Simulation summary

crystal & symmetry & system & theory & remark & result & measured \\
\hline
tetragonal Ca$_3$ZnON$_2$ & P4/mmm & - & r²SCAN & - & ab-plane effective electron mass 0.82 m_e; electron effective mass along c 3.2 m_e & - \\
trigonal DyAl$_3$Cl$_{12}$ & P3$_1$12 & - & r2SCAN+rVV10 shifted to the HSE06 gap & - & long-wavelength index of refraction 1.63; ion-clamped dielectric constant 2.66; refractive index n (λ = 589 nm) 1.65; double refraction at long wavelengths 0.009; birefringence Δn at 589 nm 0.009; Abbe number (ν$_d$) 48 & - \\
Rb2La2TiS6 & C2/m & - & r2SCAN+rVV10 & - & b-axis hole effective mass 1.2 m_e; m$_h$* along a 2.3 m_e; m$_h$* (⊥ ab plane) 14 m_e & - \\
Sr5LaAg6 & Immm & - & r²SCAN & - & volume per atom 29.2 Å³/atom & - \\
LiCoGe & P4/nmm & - & r²SCAN & - & mean Bader basin volume V$_{Bader}$ of Li 3.7 Å³; mean Bader basin volume V$_{Bader}$ of Co 13.8 Å³; mean Bader basin volume V$_{Bader}$ of Ge 26.3 Å³ & - \\
Ba2ThS6 & P42/nmc & - & r2SCAN with spin–orbit coupling & - & magnitude of the valence-band spin splitting 0.00 meV; valence-band spin-splitting coefficient α 0.00 eV Å; energy separation of the spin-split conduction bands 0.00 meV; spin-splitting strength α in the conduction band 0.00 eV Å & - \\
rhombohedral NaV$_3$Cl$_8$ & R-3m & - & r2SCAN+U+rVV10 & - & theoretical band gap 0.00 eV & - \\
monoclinic Ba$_2$Pd$_6$PtP & C2/m & - & r²SCAN & - & ħω_p 2.57 eV; root-mean-square Fermi velocity 3.59 ×10⁵ m/s; ρλ 28.1 ×10⁻¹⁶ Ω m²; lowest Drude plasma frequency 2.32 eV; Drude plasma energy (maximum over directions) 2.94 eV; electrical resistivity times electron mean free path (ρ·λ) for transport along the best axis 21.5 ×10⁻¹⁶ Ω m² & - \\
monoclinic Cs$_2$Gd$_4$Cu$_4$S$_9$ & C2/m & recoil-free γ-ray resonance absorption by gadolinium-155 & r²SCAN & - & average Mössbauer isomer shift (IS) referenced to a source in a matrix of SmPd$_3$ 0.55 mm/s & - \\
olivine-type LiMgAsO$_4$ & - & - & r2SCAN shifted to the HSE06 gap & - & long-wavelength index of refraction 1.69; ion-clamped dielectric constant 2.86; refractive index n (λ = 589 nm) 1.71; double refraction at long wavelengths 0.067; birefringence Δn at 589 nm 0.070; Abbe number (ν$_d$) 59 & - \\
monoclinic BaHI$_3$O$_9$ & P2$_1$/c & - & r²SCAN & - & volume per atom 15.5 Å³/atom & volume 15.30 Å³/atom (296 K, diffraction) \\
monoclinic Sr$_2$ErMoO$_6$ & P2$_1$/c & - & r2SCAN+U & - & ratio of bulk modulus to shear modulus 2.07; P-wave velocity V$_P$ 6.17 km/s; transverse wave speed c$_T$ 3.34 km/s; average sound velocity 3.73 km/s; θ$_D$ 463 K; minimum lattice thermal conductivity κ$_{min}$ 1.2 W m-1 K-1 & - \\
orthorhombic Ca$_5$Ga$_6$ & Cmmm & - & r²SCAN & - & real relative permittivity (n² − k²) at 633 nm -3.9; dielectric loss factor ε″ at 633 nm wavelength 16 & - \\
rhombohedral CaRh$_2$IrGa$_4$ & R-3m & - & r²SCAN & - & density of states at the Fermi level 0.42 per eV per atom & - \\
rhombohedral CrTi$_3$Te$_8$ & R-3m & - & r2SCAN+rVV10 & - & average partial charge on chromium by Bader partitioning 0.97 e; average partial charge on titanium by Bader partitioning 1.49 e; average partial charge on tellurium by Bader partitioning -0.68 e & - \\
trigonal TlPbDyBr$_6$ & P-31c & - & r2SCAN+rVV10 shifted to the HSE06 gap & 4f levels left out & direct absorption edge (α = 1 μm⁻¹) 4.41 eV; theoretical excess of the optical onset over the energy gap 0.07 eV; direct absorption edge (α = 10 μm⁻¹) 4.78 eV; α at 589 nm (direct transitions only) 0.00 per μm; ideal solar cell efficiency η (thickness L = 0.5 μm, direct absorption) 0.0 % & - \\